Calculated properties

r²SCAN predicts that Zr2IrAs (space group No. 11) has a volume per atom of 19.1 Å^3/atom.
r²SCAN gives Rh5BeGa4 (space group P4/mmm) a volume per atom of 12.9 Å^3/atom.
r²SCAN+rVV10 predicts that PSe2 (space group No. 12) has a volume per atom of 23.6 Å^3/atom.
r²SCAN gives Y2Pt3P (space group No. 69) a volume per atom of 19.8 Å^3/atom.
r²SCAN gives Cd2Nb2O7 (space group No. 46) a volume per atom of 12.8 Å^3/atom. Experiment gives Cd2Nb2O7 (Fd-3m) a volume of 12.67 Å³/atom (diffraction).
r²SCAN gives Pt2Ag8Au (space group No. 12) a volume per atom of 16.8 Å^3/atom.
r²SCAN predicts that Cs2SrZn3F12 (space group No. 166) has a volume per atom of 16.1 Å^3/atom.
r²SCAN+rVV10 predicts that CsInThCl6 (space group No. 163) has a volume per atom of 38.3 Å^3/atom.